HfPt9Zn2 (P4/mmm), neutral interstitial B atom (B(i)), 24-atom supercell by HISS -> density of states within about 0.4 eV of the Fermi level 0.367 states/eV per atom
CaTiF6 (C2/m) by PBEsol -> volume 17.4 Å³/atom; vs experiment: CaTiF6 (R-3m): volume = 16.99 Å³/atom (diffraction)